Calculated properties

Formula	Symmetry	System	observed	Method	Remark	Volume [Å³ per atom]
potassium sodium fluoride (KNaF2)	P4/mmm	-	-	DFT (PBEsol)	-	16
yttrium carbide (Y2C)	R-3m	P = 4.5 GPa	Y2C (R-3m) at ambient pressure: volume = 22.71 Å³/atom (diffraction)	DFT (PBE)	-	22
scandium gallium nitride (ScGaN2)	R3m	-	-	PET-OMat-S+D3(BJ) (machine-learned potential)	-	13
rock-salt ZrN	Fm-3m	-	volume = 11.99 Å³/atom (diffraction)	DFT (r2SCAN)	-	12
vanadium selenide (VSe)	P6_3/mmc	-	volume = 16.59 Å³/atom (diffraction)	DFT (PBE)	not the ground state	18
ScAuAl	P63mc	-	-	revPBE	-	19
NbAu7	Im-3m	-	-	DFT (LDA)	-	17
nickel oxide (Ni3O2)	R-3m	-	-	PET-OMAD-S (machine-learned potential)	-	11
hcp Ru	P63/mmc	-	volume = 13.55 Å³/atom (diffraction)	DFT (PBEsol)	-	13
Ta-Ru-Ti compound Ta3Ru2Ti	P4/mmm	-	-	DFT (PBEsol)	-	16
Ti-Ru-Al compound Ti2RuAl	P4/mmm	-	-	DFT (r2SCAN)	-	15
B2 AuLu	Pm-3m	-	volume = 21.35 Å³/atom (diffraction)	DFT (PBEsol)	-	21